DFT results

crystal & symmetry & system & theory & remark & result & experimental value \\
\hline
La3Pd4Zn4 & C2/m & Ga substituting for Zn, 1 in 12 & r²SCAN & - & substitution energy -0.4 eV & - \\
trigonal AlYSi$_{2}$ & P$\bar{3}$m1 & (10$\bar{1}$1) surface plane, t$_{film}$ = 13.5 Å & GGA-PBEsol & - & work function 4.2 eV & - \\
trigonal Cu$_{4}$NiCo & P3m1 & (11$\bar{2}$0) surface plane, t$_{film}$ = 5.0 Å & GGA-PBEsol & - & density of states within about 0.2 eV of the Fermi level 0.776 states/eV per atom; spin polarisation near the Fermi level -52.31 %; largest spin moment on one atom 1.886 μB & - \\
M'-yttrium tantalate & P2/c & substitutional Na impurity at the Ta site, Na doping level: 25% & HSE & - & computed widest gap near the Fermi level 2.897 eV; computed gap between filled and empty levels 2.312 eV; net spin moment of the cell 4 μB; largest spin moment on one atom 0.826 μB & YTaO4 (P2/c): optical gap 5.1 eV (at an unstated temperature, from absorption and luminescence, on a powder) \\
rhombohedral InKI$_{3}$ & R3 & - & r²SCAN+D3(BJ) & - & volume 43 Å³ per atom & - \\
rhombohedral ZrHf$_{2}$N$_{2}$ & R3m & (11$\bar{2}$0) surface plane, t$_{film}$ = 9.6 Å & vdW-DF-cx & - & work function 2.9 eV & - \\
Mn3Co7 & P4/mmm & - & MEAM (force field) & not the ground state & elastic constant C44 85.00 GPa; Poisson's ratio (Hill average) 0.333; longitudinal speed of sound in a polycrystal 5.690 km/s; transverse speed of sound in a polycrystal 2.846 km/s; elastic Debye temperature 423.9 K & - \\
monoclinic MoBr$_{4}$ (molybdenum tetrabromide) & C2/m & neutral Br monovacancy (site 2 of 3), 30 atoms per supercell & r²SCAN+rVV10 & - & computed gap between filled and empty levels 0.000 eV & - \\